According to rev-vdW-DF2, montroydite (HgO) [Pnma] (-2.4% strain applied along the [010] axis) has a volume of 16 Å³ per atom. In experiments on unstrained HgO (Pnma), the volume is 16.07 Å³/atom (diffraction).

At the r²SCAN level, NaZnF3 [R3c] shows a volume of 12 Å³ per atom. When NaZnF3 (Pnma) is measured, the volume is 11.72 Å³/atom (293 K, diffraction).

At the PBEsol level, Nb3TiN3 [Immm] shows a volume of 11 Å³ per atom.

According to MACE-MPA-0 (machine-learned potential), ordered Ge0.4Si0.6 [Imma] has a volume of 21 Å³ per atom.

According to PBEsol, Fe2La2O3S2 [I4/mmm] (-2.4% strain applied along the [110] axis) has a volume of 15 Å³ per atom.

According to PBEsol, ordered Sn0.5Ge0.125Si0.375 [Cm] (biaxially strained by +0.8% in the (001) plane) has a volume of 27 Å³ per atom.

According to CHGNet 0.3.0 (machine-learned potential), ordered Ga0.2Al0.8P0.4Sb0.5As0.1 [C2] (biaxially strained by +2% in the (001) plane) has a volume of 25 Å³ per atom.

At the PBEsol level, BaAgZn6 [P4/mmm] (remark: doubtful) shows a volume of 20 Å³ per atom.

According to PET-OMat-S (machine-learned potential), CoBaO2 [P4/nmm] (remark: not the ground state) has a volume of 16 Å³ per atom. In the lab, CoBaO2 (P3121) shows a volume of 16.62 Å³/atom (diffraction).

At the rMS-RPBEl level, Mn3N [P6322] (remark: doubtful) shows a volume of 11 Å³ per atom.

According to HSE06, stannite ZnCu2GeSe4 (biaxially strained by +2.25% in the (110) plane) has a volume of 23 Å³ per atom. In the lab, unstrained ZnCu2GeSe4 (I-42m) shows a volume of 21.73 Å³/atom (diffraction).

At the HSE06 level, USbTe [P4/nmm] shows a volume of 29 Å³ per atom. As measured, USbTe (P4/nmm) has a volume of 28.15 Å³/atom (diffraction).

According to PBEsol, AlIrRh [Fmmm] has a volume of 15 Å³ per atom.

According to HSE06, GaTi3N2 [P6_3/mmc] (under 10 GPa pressure) has a volume of 11 Å³ per atom.

At the LAK level, delta-SnAu [P6_3/mmc] shows a volume of 25 Å³ per atom. Experimentally, it has a volume of 22.35 Å³/atom (diffraction).

At the PBEsol level, FeTa6Sb2 [P-62m] shows a volume of 18 Å³ per atom.

At the r²SCAN level, VN [I4/mmm] shows a volume of 9 Å³ per atom. When VN (Fm-3m) is measured, the volume is 8.79 Å³/atom (diffraction).

At the r2SCAN+rVV10 level, GaRuMnNb [F-43m] (biaxially strained by -4.5% in the (001) plane) shows a volume of 15 Å³ per atom.

According to PBEsol, Ba2AsVN4 [P4mm] has a volume of 16 Å³ per atom.

According to r²SCAN, ordered YTe0.5S0.5 [P6_3/mmc] has a volume of 25 Å³ per atom.

According to r²SCAN, BaSrPdAg3Ga4 [I212121] (+1.5% uniaxial strain along [001]) has a volume of 22 Å³ per atom.

At the r²SCAN level, Pb4BaS5 [Immm] shows a volume of 28 Å³ per atom.

At the r²SCAN level, Cu4ScP2 [P4_2/mnm] shows a volume of 13 Å³ per atom.

At the PBEsol level, Fe7Ni3 [C2/m] shows a volume of 11 Å³ per atom.